First-principles data

Q: What does r2SCAN give for B8 BaO (+0.5% isotropic strain within the (0001) plane)?
A: The static dielectric constant is 24.
As measured, unstrained BaO (cubic) has a static permittivity of 34 (at 1 MHz).

Q: What does PBE give for trigonal AlScN2 [P3m1] (in the InAlN2 lattice)?
A: The avg. NN distance rNN is 2.006 angstrom and the mean bond length between the Sc site and its 4 nearest neighbours is 2.105 angstrom.

Task: estimate the optB88-vdW result for monoclinic Pb2MnHfSi2 [C2/m] (in the NbMnPb2Si2 lattice).
Answer: mean density of states in a window of roughly ±0.2 eV centred on EF 0.636 states/eV per atom, spin polarisation of the electronic states near the Fermi level -29.76 % and largest local magnetic moment (spin contribution) 3.350 Bohr magnetons

Q: What does r2SCAN give for monoclinic GaInPAs [Pm] (+3% isotropic strain within the (100) plane)?
A: The V/N is 25 Å³ per atom.

Task: estimate the BLYP result for tetragonal SnInAg6 [P4/mmm].
Answer: ΔEf 0.0 eV/atom

Task: estimate the PBEsol result for monoclinic NiCoB2 [P2_1/m].
Answer: shortest bond length from Ni to its first coordination sphere 2.077 angstrom and longest Ni–neighbour distance in the first coordination sphere 2.162 angstrom

Q: What does PBEsol give for cubic V4CN3 [Pm-3m]?
A: The isotropic Poisson ratio (VRH) is 0.251, the longitudinal wave speed cL in a polycrystal is 9.877 km/s, the transverse wave speed cT in a polycrystalline solid is 5.692 km/s and the Debye temperature derived from elastic moduli is 921.0 K.

Task: estimate the PBEsol result for tetragonal CsAs4F13 [I-4] (remark: doubtful).
Answer: V/N 17 Å³ per atom
Measurements on CsAs4F13 (I-4) find a volume of 17.10 Å³/atom (200 K, diffraction).